Computed values

[GGA-PBEsol] Ag2CuSn (space group P21/m): ΔHf = 0.0 eV atom⁻¹
[revPBE] gallium arsenide (GaAs): Voigt–Reuss–Hill shear modulus = 36.85 GPa, VRH-averaged elastic modulus E = 89.45 GPa, elastic stiffness constant C11 = 87.74 GPa, elastic stiffness constant C12 = 34.28 GPa, elastic stiffness constant C44 = 45.68 GPa, polycrystalline Poisson's ratio ν (Hill average) = 0.214; vs experiment: shear modulus 46.6 GPa, Young's modulus 117 GPa, C11 118.77 GPa (β-ZnS type, single crystal, 298 K), C12 53.72 GPa (zincblende, single crystal, 298 K, adiabatic), C44 59.5 GPa (298 K), Poisson's ratio 0.24
[r²SCAN] lead chloride iodide (PbICl), free-standing 2D crystal (remark: doubtful: the cell and its end members may not have kept one structure): enthalpy of mixing from the two-dimensional end members PbI2 and PbCl2 of the same structure type = 3.807 meV per atom
[SevenNet-l3i5 (machine-learned potential)] ordered Na0.5Li0.5TaO3 (space group R3), neutral Na antisite on the Li site (Na_Li), 40-atom supercell, referenced to the pure elements: defect formation enthalpy ΔHf = 0.3 eV
[GGA-PBEsol] CoFe (010) surface (space group Cmmm), slab thickness = 8.0 Å: N(E) within ~0.2 eV of EF = 0.992 states/eV per atom, near-EF spin polarization = -67.06 %, max. atomic spin moment ms = 2.797 Bohr magnetons
[GFN1-xTB (tight binding)] BC8 silicon: volume per atom = 20 A^3/atom; vs experiment: volume 18.26 Å³/atom (diffraction)
[LDA] indium monotelluride-I: ΔHf = -0.3 eV atom⁻¹; vs experiment: formation enthalpy -17.2 kcal/mol, or -0.373 eV/atom (298 K)
[PBE+D3(BJ)] Mg6As2BiSb (space group Fmm2), neutral As vacancy defect (Vac_As), 30-site supercell (remark: doubtful): cell spin magnetic moment = 0.000 Bohr magnetons, max. atomic spin moment ms = 0.000 Bohr magnetons
[GGA-PBE] sodium lanthanum oxide (NaLaO2) (space group I41/amd): cell length a = 4.813 Å, cell length c = 11.52 Å, ρ_calc = 4.828 g cm⁻³, mean nearest-neighbour distance = 2.441 Å, La–neighbour distance averaged over the 6 closest atoms = 2.451 Å; vs experiment: a = 4.8, c = 11.29 Å (α-LiFeO2 type)
[GGA-PBE] Hf2SnS3Se3 (space group Cm), sheet, 2 layers (remark: doubtful): valence band maximum below the vacuum level = 6.0 eV
[GGA-PBEsol] Mo6PtAl (space group Pm-3), Ge substituting for Al, 1 in 4: cell length a = 4.934 Å, average distance from the dopant site to its 12 nearest neighbors = 2.749 Å, change in average atomic volume = -0.077 %
[GGA-PBEsol] ordered Sc0.5In0.5N (110) surface (space group P4/mmm), slab thickness = 4.6 Å: electron affinity χ = 3.8 eV
[LDA] Fe2Ni, slab cut parallel to the (10-10) plane, parent-cubic {211} orientation, thickness of about 10 Å, with replacement of the outermost iron by manganese: total magnetic moment per atom = 2.2 Bohr magnetons per atom
[GGA-PBEsol] Li2IrGa (space group F-43m), (110) surface, 8.4 Å film: work function = 3.7 eV
[GGA-PBEsol] covellite copper monosulfide (space group P63/mmc), P substitutional on S (P_S) (5-fold site), 1 out of 18: N(E) within ~0.4 eV of EF = 0.336 states/eV per atom
[r²SCAN+D3(BJ)] Bi3SbTe6 (space group Pm), free-standing 2D crystal, 1-layer slab: electron band mass = 0.11 m_e
[PET-OMat-S (machine-learned potential)] Heusler LiAg2Sn: volume per atom = 19 A^3/atom; vs experiment: volume 17.90 Å³/atom (293 K, diffraction)
[r²SCAN+rVV10] ordered GeSe0.5Te0.5 (space group P21/m) (remark: doubtful: the gap is so narrow that the bands may be inverted): electron band mass = 0.19 m_e
[GGA-PBEsol] AuCu5 (001) surface (space group P2/m), slab thickness = 6.4 Å: theoretical Eg = 0.0 eV
[LDA] SnHfO3 (space group R-3), free-standing 2D crystal, 2 layers thick: theoretical Eg = 2.5 eV
[GGA-PBEsol] ordered Ta0.5Nb0.5Al3 (space group P4/mmm), neutral Al vacancy defect (Vac_Al) (next to 8 Al and 4 Nb), 32-atom supercell, referenced to the pure elements (remark: doubtful: it includes the strain energy of another functional's geometry): defect formation enthalpy ΔHf = 2.3 eV
[GGA-PBE] TiAu3 (100) surface (space group I4/mmm), slab thickness = 4.3 Å: E_surf = 1.0 J m⁻²
[GGA-PBEsol] CoNi3B2 (space group Fmm2), Cu substitutional on Ni (Cu_Ni) (next to 4 B, 3 Co and 8 Ni), 16.7% Cu doping (remark: doubtful): cell spin magnetic moment = 0.685 Bohr magnetons
[GGA-PBE] NiCu2Al (space group F-43m), (110) surface, 4.0 Å film: work function = 4.6 eV